Simulation summary

DFT-HSE06 gives CuIn<sub>2</sub>PS<sub>2</sub> (I-4m2) (at p = 4.5 GPa) a calculated smallest direct gap of 1.191 eV.
DFT-r2SCAN gives CuAu-ordered Ga2SbAs (P-4m2) a calculated smallest direct gap of 0.259 eV. Experiment gives GaAs0.5Sb0.5 (alloy, F-43m) a band gap of 0.81 eV.
DFT (LDA) gives tetragonal perovskite lead titanate a calculated smallest direct gap of 2.796 eV.
HSEsol gives KYTi<sub>2</sub>O<sub>6</sub> (Amm2) (cell parameters taken from KYHf<sub>2</sub>O<sub>6</sub>) a calculated smallest direct gap of 4.379 eV.
DFT-r2SCAN predicts that α-manganese telluride (P6<sub>3</sub>/mmc) has a calculated smallest direct gap of 1.200 eV. In experiments on MnTe (P63/mmc), the smallest direct gap is 1.3 eV (NiAs type, approximate).
GW (G0W0 from PBE) predicts that Ge (germanium) (at p = 1.5 GPa) has a calculated smallest direct gap of 1.342 eV.
DFT-r2SCAN predicts that W<sub>2</sub>MoO<sub>9</sub> (P4/mmm) has a calculated smallest direct gap of 0.936 eV.
GW (G0W0 from PBE) gives MgZnO<sub>2</sub> (P-4m2) ((100) plane strained biaxially by +1.2%) a calculated smallest direct gap of 3.460 eV. In experiments on MgZnO2 (alloy, P63mc), the band gap is 4.5 eV (film).
DFT-PBEsol gives Cu2BrI (R3m) a calculated smallest direct gap of 0.539 eV.
DFT-HSE06 gives β-copper(I) tetraiodomercurate(II) (+2.4% [110] uniaxial strain) a calculated smallest direct gap of 1.732 eV. In the lab, Cu2HgI4 (I-42m) shows a band gap of 1.96 eV (film, optical measurement).
DFT-r2SCAN predicts that NaLuO<sub>2</sub> (R-3m) has a calculated smallest direct gap of 4.417 eV.
WC gives Y<sub>2</sub>O<sub>3</sub> (yttrium oxide) (R-3c) ((11-20) plane strained biaxially by -2.4%) a calculated smallest direct gap of 4.394 eV. As measured, unstrained Y2O3 (cubic, Ia-3) has a band gap of 5.6 eV.